Task: estimate the SevenNet-l3i5+D3(BJ) (machine-learned potential) result for tetragonal Cs2KHfOF5 (I4mm, tetragonal).
Answer: volume 20 Å³ per atom

Q: What does HSE06+D3 give for monoclinic C6H6N2O4S (Cc, monoclinic) (remark: doubtful)?
A: The electron effective mass is 4.58 electron masses.

Task: estimate the PET-OMAD-S (machine-learned potential) result for orthorhombic Mg2Hg3S4Se (Imm2, orthorhombic).
Answer: lowest optical phonon at the zone centre (negative if imaginary) 22.63 cm⁻¹

Task: estimate the DFT-PBEsol result for tetragonal MgMnSi (P4/nmm, tetragonal).
Answer: transverse speed of sound in a polycrystal 3.798 km/s and elastic Debye temperature 508.7 K

Task: estimate the DFT-r2SCAN result for beta-Zn2P2O7 (C2/m).
Answer: calculated band gap 4.6 eV

Q: What does DFT-r2SCAN give for orthorhombic TaCu6Al5 (Cmmm, orthorhombic) ((001) plane strained biaxially by +2.4%)?
A: The density of states within about 0.4 eV of the Fermi level is 0.378 states/eV per atom, the energy relative to the unstrained cell is 3.055 meV/atom and the mean in-plane stress, positive in tension is 1.213 GPa.

Task: estimate the PET-OMat-S (machine-learned potential) result for V2Al (I4/mcm).
Answer: volume 15 Å³ per atom

Q: What does DFT-PBEsol give for monoclinic V2MoO8 (C2/m, monoclinic) (2 GPa)?
A: The density of states within about 0.4 eV of the Fermi level is 0.159 states/eV per atom.

In the lab, SiSe2 (phase not stated) shows a band gap of 2.4 eV.
Task: estimate the HSEsol result for tetragonal SiSe2 (I4/mcm, tetragonal).
Answer: calculated band gap 2.8 eV

Task: estimate the DFT-r2SCAN result for CsKTeSe (P3m1) (-1.2% uniaxial strain along [11-20]).
Answer: volume 45 Å³ per atom

Task: estimate the DFT-PBEsol result for Mg2Fe3In (R-3m).
Answer: shear modulus (Hill average) 48.40 GPa, Young's modulus (Hill average) 124.3 GPa, elastic constant C11 156.1 GPa, elastic constant C12 73.05 GPa, elastic constant C13 59.95 GPa and elastic constant C33 167.3 GPa

As measured, ZrO2 (P21/c) has a smallest direct gap of 5.3 eV (monoclinic, electron energy loss spectroscopy).
Task: estimate the mBJ result for monoclinic ZrO2 (P21/c).
Answer: calculated smallest direct gap 4.663 eV

Q: What does DFT-HSE06 give for Ba2NiF6 (P-3m1)?
A: The volume is 15 Å³ per atom.

Q: What does DFT-HSE06 give for cubic Cu3BiTe4 (P-43m, cubic)?
A: The density of states within about 0.2 eV of the Fermi level is 0.334 states/eV per atom.

Q: What does DFT-HSE06 give for tetragonal CaLa5S8 (I-4, tetragonal)?
A: The calculated band gap is 0.0 eV.

Task: estimate the mTASK result for PdGaF6 (C2/m).
Answer: calculated band gap 0.0 eV